Simulation summary

HSE predicts that CrVO4-type GaPO₄ has a calculated min. direct gap of 5.56 eV, a density of 4.38 g/cm3 and an energy above the convex hull of competing phases of 74 meV/atom. Measurements on GaPO4 (P3121) find a band gap of 7.1 eV. Measurements on GaPO4 (trigonal (quartz form), P3121) find a density of 3.54 g/cm³ (X-ray density).
r2SCAN+rVV10 predicts that K₂(HCO₃)F·H₂O (P2₁/m, monoclinic) has a heat of formation of -1.7 eV atom⁻¹.